First-principles data

Within hybrid DFT (HSE06), P substituting for S (P_S) (next to 2 S) in KTlS₃ (Cc) (substituted fraction x = 1/24) is found to have a theoretical maximum bandgap in the neighbourhood of the Fermi energy of 1.102 eV, a theoretical energy gap between occupied and unoccupied states of 1.102 eV, a total spin moment m_s of the cell of 1 μ_B and a largest single-site spin moment (m_max) of 0.237 μ_B. Rh substituting for Zr (Rh_Zr) in c-Zr₃N₄ (x_Rh = 16.7%) was studied in optB86b-vdW (remark: doubtful: the moment doesn't fit the electron count, so bands are partly filled on this k-mesh), where its theoretical maximum bandgap in the neighbourhood of the Fermi energy equals 0.400 eV and its theoretical energy gap between occupied and unoccupied states equals 0.000 eV. Experiment gives undoped Zr3N4 (cubic (c-Zr3N4), I-43d) a band gap of 1.6 eV. A nanosheet of TiS₃ was studied in hybrid DFT (HSE06), where its theoretical maximum bandgap in the neighbourhood of the Fermi energy equals 1.095 eV and its theoretical energy gap between occupied and unoccupied states equals 1.095 eV. Cl substituting for Si (Cl_Si) (site 1 of 2) in FeSi₂ (Cmce) (substituted fraction x = 1/16) was studied in r2SCAN+rVV10, where its theoretical maximum bandgap in the neighbourhood of the Fermi energy equals 0.270 eV and its theoretical energy gap between occupied and unoccupied states equals 0.270 eV. As measured, undoped FeSi2 (beta (orthorhombic), Cmce) has a band gap of 0.81 eV (single crystal, 70 K, optical transmission). Within GFN1-xTB (tight binding), GeSi7 (R3m) is found to have a theoretical maximum bandgap in the neighbourhood of the Fermi energy of 0.329 eV and a theoretical energy gap between occupied and unoccupied states of 0.329 eV. Neutral interstitial O (Oᵢ) in MgIn₂Se₄ (P-42m) (28-atom simulation cell) was studied in DFT (r2SCAN), where its theoretical maximum bandgap in the neighbourhood of the Fermi energy equals 1.492 eV and its theoretical energy gap between occupied and unoccupied states equals 1.492 eV. Se substituting for O (Se_O) (site 5 of 5) in y-Y₂Si₂O₇ (substituted fraction x = 1/28) was studied in RS-DDH, where its theoretical maximum bandgap in the neighbourhood of the Fermi energy equals 7.190 eV and its theoretical energy gap between occupied and unoccupied states equals 7.190 eV. Within HISS, In substituting for Co (In_Co) (site 2 of 2) in Co₃B₂O₆ (Pnnm) (substituted fraction x = 1/12) (remark: not the ground state; doubtful: the cell isn't fully relaxed) is found to have a theoretical maximum bandgap in the neighbourhood of the Fermi energy of 3.576 eV, a theoretical energy gap between occupied and unoccupied states of 0.092 eV, a total spin moment m_s of the cell of 32 μ_B and a largest single-site spin moment (m_max) of 2.737 μ_B.